compound; space group; functional; remark; volume per atom [Å3/atom]; experimental value
MAB phase AlMo2B2; -; DFT (r2SCAN); -; 11.1; -
HgZn3Pd4La2; No. 21; DFT-PBEsol; -; 19.5; -
PtFe4; No. 87; DFT-PBEsol; -; 12.1; -
CuGe2As3; No. 44; r²SCAN+SOC; -; 22.0; -
cadmium monoxide; No. 225; DFT (r2SCAN); -; 13.2; volume = 12.94 Å³/atom (diffraction)
Co2Lu3YMg3; No. 6; DFT (r2SCAN); -; 22.7; -
Cu7MgAu6; No. 38; DFT (r2SCAN); -; 14.5; -
MnFe8; I4/mmm; DFT-PBEsol; -; 10.8; -
In3AlPAsSb2; No. 38; OFR2; -; 29.0; -
TaInO3; No. 12; DFT-PBEsol; -; 16.3; -
zinc indium selenide; No. 111; DFT-PBEsol; -; 26.6; ZnIn2Se4 (I-4): volume = 26.60 Å³/atom (diffraction)
Sn3Pb; I-42d; hybrid DFT (HSE06); -; 28.6; -
Cd4Mg2SeS4Te; No. 8; hybrid DFT (HSE06); -; 26.7; -
Zn5Pb3Si4; P-43m; TM; -; 21.1; -
NiRh2Se6; No. 2; MACE-MPA-0 (machine-learned potential); -; 19.4; -
orthorhombic lanthanum gallium oxide; -; DFT (r2SCAN); -; 11.9; volume = 11.78 Å³/atom (diffraction)
SnSr3Ge2F18; No. 155; GAM; -; 16.4; -
calcium zirconium trioxide; No. 161; DFT-PBEsol; -; 13.1; CaZrO3 (Pm-3m): volume = 12.99 Å³/atom (diffraction)
Be2CdS3; No. 9; DFT-PBEsol; -; 17.1; -
LaRbS2; No. 166; DFT (r2SCAN); -; 30.8; volume = 30.54 Å³/atom (293 K, diffraction)
VCaGe3; No. 194; PET-OMAD-S (machine-learned potential); -; 18.1; -
Bi2CaO4; No. 12; hybrid DFT (HSE06); -; 17.5; -
V3TiN4; No. 221; DFT (LDA); -; 8.5; -
BaCaSr2Cd4; Pm; PET-OMat-S (machine-learned potential); doubtful: it relaxed to a cell whose proportions differ from the given one's by over 8%; 37.0; -